Calculated properties

Cr2 Mg1 O4 (space group #63)
functional: HSE06+D3
energy of formation: -2.51 eV/atom
observed: Cr2 Mg1 O4 (Fd-3m): formation enthalpy = -1784.1 kJ/mol (298 K)

tetragonal PdS
functional: PBE0
energy of formation: -0.55 eV/atom
observed: formation enthalpy = -75 kJ/mol (298 K, thermochemical tables)